First-principles data

Within vdW-DF-C09, Ga on the Sn site (Ga_Sn) (site 3 of 3) in Fe2SnGe (space group P-6m2) (16.7% Ga substitution) is found to have an average DOS within approximately ±0.4 eV of the Fermi level of 0.783 states/eV per atom, an electron spin polarization in an energy window around E_F of -44.34 %, a net spin magnetic moment per cell of 18.07 μB and a largest atomic spin magnetic moment of 1.562 μB.
W on the Ti site (W_Ti) in ZrTiN2 (space group R-3m) (1/7 substitution) was studied in r2SCAN meta-GGA, where its a equals 3.139 Å, its lattice constant c equals 15.24 Å, its mean dopant-site bond length (CN = 6) equals 2.209 Å and its lattice volume change on a per-atom basis equals 0.169 %.
Measurements on Al4CO4 (Cmc21) find a formation enthalpy of -2303 kJ/mol (powder, 298.15 K, vapour pressure measurements). Al4CO4 (aluminium tetraoxycarbide) (space group Cmc2_1) was studied in GGA-PBE (remark: doubtful: it includes the strain energy of another functional's geometry), where its heat of formation equals -2.3 eV atom⁻¹.
Within r2SCAN meta-GGA, a (0001) film of TaGe2 (about 9 Å thick, with As for the outermost Ge) is found to have a calculated band gap of 0.0 eV.
NiAl2 (space group Immm) was studied in DFT-LDA, where its average DOS within approximately ±0.2 eV of the Fermi level equals 0.263 states/eV per atom and its average v_F equals 7.870 10⁵ m/s.
Within GGA-PBEsol, the (100) face of HfMoO5 (space group Pmn2_1) (9.6 Å thick film) is found to have an E_vac − E_CBM of 5.5 eV.
In the lab, undoped BaZr0.5Sn0.5O3 (alloy, Pm-3m) shows a band gap of 4.2 eV (UV-vis diffuse reflectance at room temperature). Within r2SCAN+D3(BJ), a neutral O-site vacancy (V_O) (next to 2 Zr) in Ba2ZrSnO6 (space group P4/mmm) (supercell of 30 atoms) is found to have a calculated largest energy gap near the Fermi level of 3.070 eV and a calculated ε(lowest unoccupied) − ε(highest occupied) of 0.684 eV.
In experiments on LiAlO2 (P41212), a = 5.169, c = 6.267 Å (γ) and the density is 2.55 g/cm³ (γ). LiAlO2 (space group P41212) was studied in GGA-PBEsol, where its a equals 5.176 Å, its lattice constant c equals 6.264 Å, its theoretical density equals 2.609 g cm⁻³, its mean NN distance equals 1.808 Å and its closest atom–atom distance equals 1.764 Å.
Experiment gives CdGa2Se4 (I-4) a density of 5.32 g/cm³ (defect chalcopyrite) and a = 5.743, c = 10.73 Å (defect chalcopyrite, 298 K). defect chalcopyrite cadmium selenogallate (space group I-4) was studied in GGA-PBE, where its theoretical density equals 4.988 g cm⁻³, its mean NN distance equals 2.488 Å, its a equals 5.867 Å, its lattice constant c equals 10.98 Å and its mean nearest-neighbour (NN) distance of gallium for a coordination number of 4 equals 2.455 Å.
Cs2HgCl4 (caesium tetrachloromercurate) (space group P2_1) was studied in HSE06@PBE, where its calculated band gap equals 4.3 eV.
Within r2SCAN meta-GGA, the (110) face of CoNiGeSi (space group Pmm2) (4.4 Å thick film) is found to have a mean NN distance of 2.299 Å, a slab thickness d between the centres of the outermost atoms of 2.365 Å and a closest atom–atom distance of 2.220 Å.
Within GGA-PBE, the (11-20) face of HfZrCN (space group R3m) (8.1 Å thick film) (remark: doubtful: it includes the strain energy of another functional's geometry) is found to have a surface energy γ of 3.1 J m⁻².